When La2LuSnN (space group #123) is calculated with PET-OMAD-S (machine-learned potential), the C44 is 39.42 GPa, the Poisson's ratio ν_H in the Hill approximation is 0.354, the v_L (polycrystal) is 3.563 km s⁻¹, the aggregate shear-wave velocity V_S is 1.694 km s⁻¹ and the elastic-constant Debye temperature T_D is 196.6 K.
We ran r2SCAN on Ti4CSb2P (space group #164) and found that its volume per atom is 16.4 Å3/atom.
We ran Stillinger-Weber (force field) on Cd3Zn2Te5 (space group R3m) and found that its volume per atom is 31.6 Å3/atom.
We ran r2SCAN+D3(BJ) on Ta2NbSi2 (space group #127) and found that its formation enthalpy is -0.66 eV atom⁻¹.
We ran PBEsol on KScSe2 (space group #166) and found that its formation enthalpy is -1.63 eV atom⁻¹.
When YScPdCu (space group #216) is calculated with MS1, the density of states within about 0.2 eV of the Fermi energy is 0.680 states/eV per atom and the average Fermi velocity is 5.384 10⁵ m/s.
When Ba4P2O (space group #64) (-0.5% biaxial strain in the (001) plane) is calculated with r2SCAN (remark: without LO-TO splitting), the top zone-centre optical mode is 386 1/cm.
We ran LDA on LaRuCoAs2 (space group #119) and found that its formation enthalpy is -0.76 eV atom⁻¹.
We ran HSE06 on Ba3Sc2Cu2O5Se2 (space group I4/mmm) and found that its calculated E_gap is 2.87 eV. In experiments on Ba3Sc2Cu2O5Se2 (I4/mmm), the band gap is 3.09 eV (powder, diffuse reflectance).
When CsScGeBr6 (space group #149) (at 4 GPa) is calculated with HSE06+BSE, the binding energy E_b of the lowest-energy direct exciton is 0.717 eV and the optical gap (lowest bright exciton) is 2.584 eV.
We ran r2SCAN on PbCd4Se5 (space group Imm2) and found that its volumetric mass density is 5.678 g/cc, its average nearest-neighbor distance ⟨d_NN⟩ is 2.682 angstrom, its cell length a is 4.374 angstrom, its b is 22.68 angstrom, its c-axis lattice parameter is 6.202 angstrom and its mean separation ⟨d⟩ between selenium and its 4 closest neighbors is 2.721 angstrom.
When CaH2 (space group Fm-3m) is calculated with r2SCAN, the volumetric mass density is 1.755 g/cc, the average nearest-neighbor distance ⟨d_NN⟩ is 2.347 angstrom, the cell length a is 5.421 angstrom and the minimum nearest-neighbour distance for Ca is 2.347 angstrom. Experiment gives CaH2 (Pnma) a density of 1.9 g/cm³ (298 K).
When Mg3Y6Al2In (space group #71) is calculated with HSEsol, the density of states within about 0.4 eV of the Fermi energy is 0.456 states/eV per atom and the formation energy referenced to the Fm-3m phases of MgY2Al and MgY2In is -2.025 meV per atom.
We ran PET-OMat-S (machine-learned potential) on chalcopyrite CuAlSe2 (+0.75% uniaxial strain along [110]) and found that its strain energy is 0.299 meV per atom and its uniaxial tensile stress (negative in compression) is 0.564 GPa.
When Sc6AlGaN2 (space group #225) is calculated with PET-OMat-S (machine-learned potential), the formation enthalpy is -1.14 eV atom⁻¹.
When TaRuIrRh (space group Pmmm) (on the lattice of TaRuIrCo) is calculated with LAK, the calculated E_gap is 0.00 eV.
When Mg3Zn2Te5 (space group #119) (+2.25% uniaxial strain along [001]) is calculated with r2SCAN+D3(BJ), the ⟨ε_∞⟩ is 5.977, the n_avg (long-wavelength limit, mean over directions) is 2.445 and the birefringence (n_e − n_o) is -0.019.
We ran MACE-MPA-0 (machine-learned potential) on Bi2Sb4As3Se3 (space group #2) and found that its formation enthalpy is -0.06 eV atom⁻¹.
We ran r2SCAN on Ba4CoCuO6 (space group C2/m) and found that its lowest optical phonon frequency at Γ (imaginary shown as negative) is 74.42 1/cm.
When Zr2AgAl2 (space group #127) is calculated with PBEsol, the C33 is 171.6 GPa, the C44 is 104.6 GPa, the Poisson's ratio ν_H in the Hill approximation is 0.237, the v_L (polycrystal) is 5.897 km s⁻¹, the aggregate shear-wave velocity V_S is 3.462 km s⁻¹ and the elastic-constant Debye temperature T_D is 430.6 K.
When Ti2VIr2CuGa2 (space group #115) is calculated with PBEsol, the lowest optical phonon frequency at Γ (imaginary shown as negative) is 80.74 1/cm.
When Li2MnSnSe4 (space group I-4) is calculated with HSE06, the largest local spin magnetic moment μ_spin is 4.536 μ_B.
We ran PET-OMAD-S (machine-learned potential) on AlIn2As3 (space group #182) and found that its aggregate shear-wave velocity V_S is 1.575 km s⁻¹ and its elastic-constant Debye temperature T_D is 190.7 K.
We ran PBEsol on Sr2ZrPdO6 (space group #225) and found that its formation enthalpy is -2.46 eV atom⁻¹.